{"formula": "intermetallic MgZrAuAg", "sg": "F-43m", "xc": "EAM (force field)", "minimum optical phonon frequency ω_min at the Γ point (imaginary modes negative) [1/cm]": 100.9}
{"formula": "cesium barium phosphide (CsBaP)", "sg": "P4/nmm", "xc": "DD-r2SCANH", "theoretical minimum vertical band gap [eV]": 2.050}
{"formula": "Cs2Zn2AsSb", "sg": "P-6m2", "xc": "LDA", "average volume per atom [Å³ per atom]": 31.2}
{"formula": "rock-salt bismuth monoselenide", "xc": "PBEsol", "average volume per atom [Å³ per atom]": 27.8, "experimental value": "volume 26.87 Å³/atom (diffraction)"}
{"formula": "KHSe", "sg": "I4mm", "xc": "vdW-DF2", "minimum optical phonon frequency ω_min at the Γ point (imaginary modes negative) [1/cm]": -124.2}
{"formula": "La4Se3S", "sg": "Pm-3m", "xc": "PET-OMAD-S (machine-learned potential)", "VRH shear modulus G [GPa]": 17.52, "E_VRH [GPa]": 48.70, "C11 [GPa]": 168.0, "C12 [GPa]": 26.66, "C44 [GPa]": 3.05, "Poisson's ratio νH in the Hill approximation": 0.390}
{"formula": "intermetallic ZrTiPt", "sg": "P4/nmm", "xc": "HSE06", "remark": "without LO-TO splitting", "ω_max(Γ) [1/cm]": 300}
{"formula": "magnesium aluminum nitride (Mg6Al2N)", "sg": "Fm-3m", "xc": "PET-OMAD-S (machine-learned potential)", "average volume per atom [Å³ per atom]": 18.1}
{"formula": "TiF2Cl2", "sg": "P2/c", "case": "at 4.5 GPa", "xc": "HSE06+D3(BJ)", "average volume per atom [Å³ per atom]": 16.4}
{"formula": "CdLi2SiSe4", "sg": "I-4", "case": "-2.4% uniaxial strain along [100], other dimensions held", "xc": "HSE06", "theoretical bandgap energy [eV]": 3.51}
{"formula": "intermetallic RbCd5", "sg": "P6/mmm", "xc": "r2SCAN", "ρ × λ parallel to the c axis [10⁻¹⁶ Ω m²]": 9.664}
{"formula": "intermetallic Pd7In", "sg": "Fm-3m", "xc": "PET-MAD-S 1.6 (machine-learned potential)", "average volume per atom [Å³ per atom]": 15.4}
{"formula": "copper mercury gallium sulfide (CuHg2GaS4)", "sg": "I-42m", "xc": "PET-OMat-S (machine-learned potential)", "heat of formation [eV per atom]": -0.34}
{"formula": "CsKCd2P2", "sg": "P-3m1", "xc": "PBEsol", "C13 [GPa]": 10.57, "C33 [GPa]": 37.04, "C44 [GPa]": 14.26, "Poisson's ratio νH in the Hill approximation": 0.237, "speed of sound (longitudinal, polycrystalline) [km/s]": 3.734, "transverse sound velocity vt of the polycrystalline aggregate [km/s]": 2.193}
{"formula": "intermetallic Nb3W4Mo", "sg": "P4/mmm", "xc": "r2SCAN+SOC", "average volume per atom [Å³ per atom]": 16.5}
{"formula": "intermetallic NbMo7", "sg": "P4/mmm", "xc": "r2SCAN+D3(BJ)+SOC", "theoretical bandgap energy [eV]": 0.00}
{"formula": "Al6GaP4As3", "sg": "R3m", "case": "+2% biaxial strain in the (11-20) plane", "xc": "rev-vdW-DF2", "theoretical bandgap energy [eV]": 1.27}
{"formula": "Bi2O2Se (bismuth oxyselenide)", "sg": "I4/mmm", "case": "+3% biaxial strain in the (100) plane", "xc": "PET-OMat-S (machine-learned potential)", "average volume per atom [Å³ per atom]": 19.8, "experimental value": "unstrained Bi2O2Se (I4/mmm): volume 18.49 Å³/atom (diffraction)"}
{"formula": "ordered Mg0.875Cd0.125O", "sg": "Cmmm", "xc": "DD-r2SCANH", "theoretical bandgap energy [eV]": 5.82}
{"formula": "Al2CS", "sg": "P-4m2", "xc": "PET-OMAD-S (machine-learned potential)", "bulk modulus B [GPa]": 113}
{"formula": "MgHfIrGa", "sg": "F-43m", "xc": "HSE06", "electron effective mass [m_e]": 1.24}
{"formula": "intermetallic Sr2Rh", "sg": "Fm-3m", "xc": "N12", "average volume per atom [Å³ per atom]": 32.2}
{"formula": "wurtzite SiGe", "sg": "P63mc", "xc": "PBE0-1/3+SOC", "theoretical bandgap energy [eV]": 1.95, "experimental value": "Si0.5Ge0.5 (alloy, amorphous): optical gap 1.43 eV (film, hydrogenated a-Si,Ge:H, about 50 at.% Ge, magnetron sputtered, Tauc plot)"}
{"formula": "SrO2 (strontium peroxide)", "sg": "Cmcm", "case": "+0.75% uniaxial strain along [001]", "xc": "PBEsol", "remark": "without LO-TO splitting", "ω_max(Γ) [1/cm]": 900, "experimental value": "unstrained SrO2 (I4/mmm): highest zone-centre phonon 865 cm⁻¹ (powder, Raman)"}